Task: estimate the GGA-PBEsol result for Ta7Ir in Pm-3.
Answer: DOS within ~0.2 eV of E_F 0.850 states/eV per atom, Hill shear modulus 94.23 GPa, Hill Young's modulus E_H 249.3 GPa, elastic stiffness constant C11 397.5 GPa, elastic stiffness constant C12 153.2 GPa and elastic stiffness constant C44 79.12 GPa

Task: estimate the GGA-PBEsol result for Cs2Li4ReO6 in P-3m1 (on the lattice of Cs2Li4UO6).
Answer: DOS within ~0.4 eV of E_F 0.348 states/eV per atom and near-E_F spin polarization 56.28 %

Q: What does PET-OMat-S (machine-learned potential) give for VAg4 in C2/m?
A: The atomic volume is 17.4 Å3/atom.

Task: estimate the r²SCAN result for MgRuCuZn in Pmmm ((001)-plane biaxial strain: +3.6%).
Answer: atomic volume 14.2 Å3/atom

Task: estimate the SCAN+rVV10 result for C13H16Ru in P-1 (2 GPa).
Answer: atomic volume 7.4 Å3/atom
When C13H16Ru (P-1) at ambient pressure is measured, the volume is 8.54 Å³/atom (100 K, diffraction).

Task: estimate the GGA-PBEsol result for CuMo8 in I4/mmm.
Answer: atomic volume 15.0 Å3/atom

Q: What does MACE-MPA-0 (machine-learned potential) give for Co5Al7 in Amm2 (+3% shear, axes [100] and [010])?
A: The strain energy E_s is 3.424 meV per atom and the τ is 2.857 GPa.

Task: estimate the r²SCAN result for In2Ga3Al2P7 in R3m (uniaxial strain ∥ [1-100]: +1.5%).
Answer: reciprocal of the direction-averaged inverse hole effective mass 0.318 m₀, strain energy E_s 1.853 meV per atom and uniaxial normal stress (compression negative) 1.851 GPa

Task: estimate the r²SCAN+rVV10 result for MnFeSe2 in P-4m2.
Answer: calculated VBM–CBM gap 0.00 eV

Q: What does HISS give for Mg3NbAu4 in P4/mmm?
A: The atomic volume is 17.5 Å3/atom.

Q: What does HSE give for pre-perovskite PbTiO3 in I4/m?
A: The calculated VBM–CBM gap is 3.48 eV.

Task: estimate the rVV10 result for C5H5NO3S in P21/c.
Answer: atomic volume 9.6 Å3/atom
In the lab, it shows a volume of 10.26 Å³/atom (298 K, diffraction).